DFT results

According to r2SCAN meta-GGA, rhombohedral Lu16CaO24 (R3) (without spin polarization) has a crystallographic density D_x of 9.38 g/cm3 and an E_coh per atom of 7.08 eV/atom.
Measurements on GeP (C2/m) find a band gap of 0.9 eV. At the HSE06 hybrid DFT level, monoclinic GeP shows a calculated band gap of 1.11 eV.
At the r2SCAN meta-GGA level, monoclinic V2CaO6 (C2/m) shows a calculated band gap of 3.19 eV.
At the r2SCAN+rVV10 level, the (001) tetragonal SnLa4Te3 surface (I4/mmm) shows a surface formation energy of 0.65 J m⁻².
According to HSE06 with spin-orbit coupling where it matters, at 300 K, orthorhombic CdSiN2 (Pna21) has a HSE06 hole DOS mass of 2.05 m_0.
According to r2SCAN meta-GGA, orthorhombic CuLa2Ge6 (Amm2) has a crystallographic density D_x of 6.68 g/cm3, a decomposition energy ΔE_d (compound minus competing phases) of 68 meV/atom, an E_coh per atom of 4.38 eV/atom and a DOS at the Fermi level of 0.27 per eV per atom.
At the r2SCAN meta-GGA level, the (310) surface of CoNi2AlSi5 (C2/c) (no spin) shows a surface formation energy of 1.57 J m⁻².
At the r2SCAN meta-GGA level, rhombohedral HfCaSb2 (R-3m) shows a formation energy E_f of the most favorable swap defect between two different elements of 1.15 eV.
According to r2SCAN meta-GGA, orthorhombic CdCa2P2 (Cmc21) has a crystallographic density D_x of 3.57 g/cm3, a decomposition energy ΔE_d (compound minus competing phases) of -50 meV/atom and an E_coh per atom of 3.50 eV/atom.
According to derived from HSE06, and from the study of doping limits (r2SCAN+rVV10, against HSE06's band edges), tetragonal Al2Cd5Te8 (I-4m2) has a width of the Fermi-level window between the doping limits of 1.12 eV.
According to r2SCAN meta-GGA, the (116) tetragonal Co4Mn3Ge surface (I4/mmm) has a surface formation energy of 2.23 J m⁻².
According to HSE06 hybrid DFT, Hg2WO4 (C2/c) has a calculated E_g^dir of 3.14 eV, a crystallographic density D_x of 9.17 g/cm3 and a decomposition energy ΔE_d (compound minus competing phases) of -30 meV/atom.
At the r2SCAN+U level, the (100) mullite-type Fe4Bi2O9 surface shows a ΔE_ads(NH3) at a metal/metalloid cation site of -0.74 eV.
At the r2SCAN meta-GGA level, the (201) triclinic ordered Mg2In2.5Ga0.5 surface (P-1) shows a WF of 3.82 eV.
At the r2SCAN meta-GGA level, trigonal NbTi3Ge2C2 (P3m1) shows an incompressibility of 176 GPa.
At the r2SCAN meta-GGA level, monoclinic LiGeTaO5 (C2/c) shows an E_f of -2.52 eV/atom.
According to r2SCAN+U, terbium iron garnet (Fe5Tb3O12) has an incompressibility of 168 GPa.
At the r2SCAN+rVV10 level, the (113) orthorhombic GaYBa2Te5 surface (Cmc21) shows a surface formation energy of 0.52 J m⁻².
According to r2SCAN meta-GGA, hexagonal Ni3Pu2Si (P63/mmc) has a magnetic moment per atom of 0.00 μ_B/atom.
According to G0W0 from r2SCAN, with the vacuum from r2SCAN, the (100) tetragonal PbSrCl2F2 surface (P4mm) (remark: a learned potential puts a cut that couldn't be used 0.24 J/m² lower) has an E_vac − E_VBM at the G0W0 level of 8.71 eV and a depth of the G0W0 quasiparticle conduction band edge below the vacuum level of 2.34 eV.
According to evGW0, BaGaAlSe4 (P4/nbm) has a calculated band gap of 3.78 eV.
At the r2SCAN meta-GGA level, CaNi3 (P63/mmc) shows an E_f of -0.04 eV/atom.
According to r2SCAN meta-GGA, orthorhombic AgBaO2 (Cmcm) has an E_f of -1.58 eV/atom.
According to r2SCAN meta-GGA, hexagonal Sc3GeN2 (P63/mmc) has a modulus of rigidity of 109 GPa and a Young's modulus of 263 GPa.
At the r2SCAN meta-GGA level, ScHf2Ga3 (Imm2) shows a volume of 18.8 Å³/atom.
At the HSE06 hybrid DFT level, rhombohedral YLa3O6 (R-3) shows a calculated band gap of 5.38 eV.
At the r2SCAN meta-GGA level, BaCuN (C2/c) shows a crystallographic density D_x of 5.76 g/cm3, a decomposition energy ΔE_d (compound minus competing phases) of -37 meV/atom, an E_coh per atom of 4.06 eV/atom and a DOS at the Fermi level of 0.02 per eV per atom.
According to r2SCAN meta-GGA, Mn3GeC (Pm-3m) has an E_f of -0.10 eV/atom.
At the PET-MAD level, the (010) surface of K2MnAs2 (Ibam) shows a MLIP molecular adsorption energy of N2 (MLIP-relaxed structures) of -0.13 eV.
At the a fit to the RPA's screening (on r2SCAN's bands) level, orthorhombic AgTlSe (Pnma) shows an inverse screening length of 1.24 Å⁻¹.
According to G0W0 from r2SCAN (with r2SCAN's spin-orbit coupling added), monoclinic YSrLiS3 (C2/m) has a calculated minimum direct band gap (G0W0+SOC) of 3.54 eV and a calculated G0W0+SOC direct–fundamental gap difference of 0.22 eV.
At the r2SCAN meta-GGA level, Ca4Al6CrO16 (I-4) shows a magnetic moment per atom of 0.00 μ_B/atom.